Simulation summary

## Hg1 O2 Ti2 (space group P4mm)
DFT (PBE) results
calculated bandgap: 0.00 eV

## ordered Mg$_{0.75}$Zn$_{0.25}$O (space group P4/mmm)
revPBE+D3 results
calculated bandgap: 2.55 eV

## ordered MgS$_{0.5}$Se$_{0.5}$ (space group Cm)
DFT (PBEsol) results
calculated bandgap: 2.73 eV

## ordered InP$_{0.25}$As$_{0.75}$ (space group P$\bar{4}$3m)
HSE06+D3(BJ) results
calculated bandgap: 0.66 eV

## ordered CdS$_{0.5}$Se$_{0.5}$ (space group P3m1)
HSE06@PBE results
calculated bandgap: 1.43 eV

## Ge1 Hf1 O8 Si1 Zr1 (space group I$\bar{4}$m2), -3% uniaxial strain along [110]
HSE06@PBE results
calculated bandgap: 6.64 eV

## LaScO$_{3}$ (lanthanum scandium oxide) (space group P3m1)
hybrid DFT (HSE06) results
calculated bandgap: 5.03 eV
lab value: LaScO3 (Pnma): band gap = 6.0 eV (onset of optical conductivity)

## S1 Se1 Sn1, free-standing 2D crystal
revPBE results
calculated bandgap: 0.23 eV

## O6 Pb2 Sn1 Ti1 (space group Amm2)
r2SCANh results
calculated bandgap: 3.34 eV

## MgCdSiGeO6 (space group R3), +2.25% biaxial strain in the (0001) plane, other dimensions held
HSE06@PBE results
calculated bandgap: 4.04 eV

## Br2 H2 K2 Sr1 (space group P4/mmm), at 2 GPa
r2SCAN+D3(BJ) results
calculated bandgap: 3.30 eV

## orthorhombic indium(II) sulfide, started as P21/c
hybrid DFT (HSE06) results
calculated bandgap: 1.64 eV
lab value: band gap = 2.07 eV (orthorhombic, 4.2 K)

## Ge6 Si5 Sn1 (space group C2), +3% uniaxial strain along [010]
LAK results
calculated bandgap: 0.84 eV

## ordered Ta$_{1.5}$Nb$_{0.5}$O$_{5}$ (space group Pm), +4.5% biaxial strain in the (100) plane
HSE06@PBE results
calculated bandgap: 3.48 eV

## As1 S1 Sb1 Te2, free-standing 2D crystal, +1.6% biaxial strain in its plane
DFT-LDA results
calculated bandgap: 0.73 eV

## C1 Hf1 N1 Ti1 (space group R3m), +3% uniaxial strain along [0001], other dimensions held
DFT (r2SCAN) results
calculated bandgap: 0.00 eV

## O4 Sn3 Sr1 (space group Cm), on the lattice of BaSn3O4
HSE06@PBE results
calculated bandgap: 1.30 eV

## ordered W$_{0.75}$Mo$_{0.25}$Se$_{2}$ (space group Pmm2), +1% biaxial strain in the (010) plane
PBE+D3(BJ) results
calculated bandgap: 0.78 eV

## B2 Co3 Lu1 (space group P6/mmm), on the lattice of ScCo3B2
WC results
calculated bandgap: 0.00 eV
lab value: unstrained B2 Co3 Lu1 (P6/mmm): band gap = 0 eV (a metal, no gap)

## Hf1 O4 Sn1 (space group Cmmm), -0.75% biaxial strain in the (001) plane
DFT-LDA results
calculated bandgap: 2.17 eV

## O3 Sc1 Y1 (space group R3c)
hybrid DFT (HSE06) results
calculated bandgap: 6.26 eV
lab value: O3 Sc1 Y1 (amorphous): band gap = 6.0 eV (film)

## La2MnHfO6 (space group P4/mmm)
DFT (PBEsol) results
calculated bandgap: 0.00 eV

## ordered Sn$_{0.25}$Ge$_{0.75}$S (space group Pm), on the lattice of SnGe3Se4
HSE03 results
calculated bandgap: 1.79 eV
lab value: Sn0.25Ge0.75S (Pnma): band gap = 1.4 eV (nanostructure, diffuse reflectance)

## Hf3 S4 Se4 Zr1 (space group P3m1)
PBE+D3(BJ) results
calculated bandgap: 0.48 eV